Simulation summary

r2SCAN predicts that PtTa₇ (I4/mmm) (uniaxially strained by -1% along [100]) has a volume of 17.4 A^3/atom.
N12 predicts that CoAlLi₂O₄ (P2/m) has a volume of 7.8 A^3/atom.
PBEsol gives Mg₅Se₂Te₃ (I4̄m2) a volume of 30.3 A^3/atom.
PBEsol predicts that Sn₃Ge₃Pb₂ (R3m) has a volume of 31.7 A^3/atom.
MACE-MPA-0 (machine-learned potential) predicts that Nb₄C₃N (Fmm2) has a volume of 11.6 A^3/atom.
MACE-MPA-0+D3(BJ) (machine-learned potential) gives rhombohedral Al₄C₃ a volume of 11.4 A^3/atom. When it is measured, the volume is 11.42 Å³/atom (diffraction).
rVV10 predicts that AcMgGeBr (R3̄m) has a volume of 31.1 A^3/atom.
LDA predicts that In₂CdCu₂Se₃S₂ (Cm) has a volume of 22.9 A^3/atom.